Calculated properties

When Be [P63/mmc] (+1.5% biaxial strain in the (10-10) plane) is calculated with PBE, the density of states within about 0.2 eV of the Fermi energy is 0.062 states/eV per atom, the ħω_p (directional average) is 5.457 eV, the ⟨ρλ⟩ (orientational average) is 20.60 10⁻¹⁶ Ω m², the ΔE vs. the undeformed cell is 3.482 meV per atom and the mean in-plane stress (negative in compression) is 4.720 GPa. We ran PBE on CaNi2Si2 [I4/mmm] and found that its density of states within about 0.2 eV of the Fermi energy is 0.581 states/eV per atom. When gamma-CuTi is calculated with r²SCAN, the density of states within about 0.2 eV of the Fermi energy is 0.580 states/eV per atom and the ⟨v_F⟩ is 3.934 10⁵ m/s. We ran WC on Heusler GaNi2Hf and found that its density of states within about 0.2 eV of the Fermi energy is 0.702 states/eV per atom and its ⟨v_F⟩ is 3.620 10⁵ m/s. When Al2Au [#225] (constrained to the AuIn2 lattice) is calculated with r²SCAN, the density of states within about 0.2 eV of the Fermi energy is 0.348 states/eV per atom, the ⟨v_F⟩ is 10.62 10⁵ m/s, the ħω_p (directional average) is 6.966 eV and the ⟨ρλ⟩ (orientational average) is 12.12 10⁻¹⁶ Ω m². We ran r²SCAN on NaNS3 [#167] and found that its density of states within about 0.2 eV of the Fermi energy is 0.095 states/eV per atom. When D022-Ga3Ti [#139] is calculated with PBE, the density of states within about 0.2 eV of the Fermi energy is 0.374 states/eV per atom and the ⟨v_F⟩ is 5.402 10⁵ m/s. We ran WC on SbBN2 [#115] and found that its density of states within about 0.2 eV of the Fermi energy is 0.550 states/eV per atom and its ⟨v_F⟩ is 4.190 10⁵ m/s. We ran PBE on YB2 [#139] and found that its density of states within about 0.2 eV of the Fermi energy is 0.585 states/eV per atom and its ⟨v_F⟩ is 5.152 10⁵ m/s. We ran r²SCAN on B2 ScAg [Pm-3m] (at 5 GPa) and found that its density of states within about 0.2 eV of the Fermi energy is 0.684 states/eV per atom, its ⟨v_F⟩ is 5.360 10⁵ m/s, its ħω_p (directional average) is 5.512 eV and its ⟨ρλ⟩ (orientational average) is 9.631 10⁻¹⁶ Ω m². We ran PBEsol on Ga4Sr [#139] and found that its density of states within about 0.2 eV of the Fermi energy is 0.215 states/eV per atom, its ħω_p (directional average) is 4.714 eV, its free-carrier plasma energy in the ab plane is 5.372 eV, its free-carrier plasma energy in the c direction is 2.990 eV, its ⟨ρλ⟩ (orientational average) is 22.30 10⁻¹⁶ Ω m² and its in-plane ρ_0 × λ (⊥ c) is 17.79 10⁻¹⁶ Ω m². When AlB2-type TaB2 (-2.4% strain applied along the [11-20] axis) is calculated with PBEsol, the density of states within about 0.2 eV of the Fermi energy is 0.331 states/eV per atom, the ⟨v_F⟩ is 8.789 10⁵ m/s, the ħω_p (directional average) is 9.297 eV, the ⟨ρλ⟩ (orientational average) is 5.691 10⁻¹⁶ Ω m², the ΔE vs. the undeformed cell is 8.886 meV per atom and the applied uniaxial stress (σ > 0 for tension) is -13.42 GPa. When SnAgAuIn [#156] is calculated with PBE, the density of states within about 0.2 eV of the Fermi energy is 0.358 states/eV per atom and the ⟨v_F⟩ is 10.15 10⁵ m/s. We ran AM05 on CsCl-type GaRu and found that its density of states within about 0.2 eV of the Fermi energy is 0.884 states/eV per atom and its ⟨v_F⟩ is 4.836 10⁵ m/s. When 211 MAX phase AlNb2C (under 2 GPa) is calculated with PBE, the density of states within about 0.2 eV of the Fermi energy is 0.400 states/eV per atom. When B1 ScN (+2.4% strain applied along the [110] axis) is calculated with WC, the density of states within about 0.2 eV of the Fermi energy is 0.028 states/eV per atom. When θ-TaN [#187] (+1.5% strain applied along the [1-100] axis) is calculated with AM05+SOC, the density of states within about 0.2 eV of the Fermi energy is 0.026 states/eV per atom. When SnTe [#166] (constrained to the GeTe lattice) is calculated with r²SCAN (remark: doubtful), the density of states within about 0.2 eV of the Fermi energy is 0.140 states/eV per atom. We ran r²SCAN on Pt2Si [I4/mmm] and found that its density of states within about 0.2 eV of the Fermi energy is 0.235 states/eV per atom, its ⟨v_F⟩ is 11.15 10⁵ m/s, its ħω_p (directional average) is 7.415 eV, its free-carrier plasma energy in the ab plane is 6.199 eV, its free-carrier plasma energy in the c direction is 9.385 eV and its ⟨ρλ⟩ (orientational average) is 10.88 10⁻¹⁶ Ω m². We ran PBEsol on δ′-NbN [#194] (-1% equibiaxial strain in (0001)) and found that its density of states within about 0.2 eV of the Fermi energy is 0.190 states/eV per atom, its ⟨v_F⟩ is 4.668 10⁵ m/s, its ħω_p (directional average) is 3.373 eV, its free-carrier plasma energy in the ab plane is 3.162 eV, its free-carrier plasma energy in the c direction is 3.760 eV and its ⟨ρλ⟩ (orientational average) is 21.71 10⁻¹⁶ Ω m². In experiments on NbN (Fm-3m), the plasma energy is 9.15 eV (film, Drude-Lorentz fit to a published dielectric function), the plasma energy is 8.89 eV (film, Drude-Lorentz fit to a published dielectric function) and the plasma energy is 7.17 eV (film, 295 K, Drude-Lorentz fit to published optical spectra). We ran PBEsol on PdMgSb [#216] (constrained to the MgNiSb lattice) and found that its density of states within about 0.2 eV of the Fermi energy is 0.356 states/eV per atom and its ⟨v_F⟩ is 9.070 10⁵ m/s. When hcp Cd is calculated with RPBE+D3 (remark: doubtful), the density of states within about 0.2 eV of the Fermi energy is 0.294 states/eV per atom. We ran PBEsol on L12 Ni3Si (+0.8% strain applied along the [111] axis) (remark: doubtful) and found that its density of states within about 0.2 eV of the Fermi energy is 0.459 states/eV per atom. When BAlNP [#25] is calculated with rSCAN, the density of states within about 0.2 eV of the Fermi energy is 0.160 states/eV per atom and the ⟨v_F⟩ is 8.516 10⁵ m/s. When YPd2Sn [Fm-3m] is calculated with optB88-vdW, the density of states within about 0.2 eV of the Fermi energy is 0.533 states/eV per atom and the ⟨v_F⟩ is 5.181 10⁵ m/s. When B33 NiZr is calculated with r²SCAN, the density of states within about 0.2 eV of the Fermi energy is 0.546 states/eV per atom, the ⟨v_F⟩ is 3.558 10⁵ m/s, the ħω_p (directional average) is 3.714 eV and the ⟨ρλ⟩ (orientational average) is 15.86 10⁻¹⁶ Ω m². We ran PBE on Pd3Tl [#139] (constrained to the NbPd3 lattice) and found that its density of states within about 0.2 eV of the Fermi energy is 0.520 states/eV per atom and its ⟨v_F⟩ is 5.819 10⁵ m/s. When Ti2CGe MAX phase [P63/mmc] is calculated with LDA, the density of states within about 0.2 eV of the Fermi energy is 0.394 states/eV per atom. When VTaN2 [#25] (constrained to the TaNbN2 lattice) is calculated with r2SCAN+SOC, the density of states within about 0.2 eV of the Fermi energy is 0.068 states/eV per atom. When Al5Mo3 [#123] (constrained to the Nb3Al5 lattice) is calculated with PW91, the density of states within about 0.2 eV of the Fermi energy is 0.898 states/eV per atom. When γ-MoC (+0.75% strain applied along the [11-20] axis) is calculated with LDA, the density of states within about 0.2 eV of the Fermi energy is 0.211 states/eV per atom and the ⟨v_F⟩ is 5.741 10⁵ m/s. When white tin (Sn) (-1.6% equibiaxial strain in (001)) is calculated with PBEsol+SOC, the density of states within about 0.2 eV of the Fermi energy is 0.446 states/eV per atom and the ⟨v_F⟩ is 12.88 10⁵ m/s.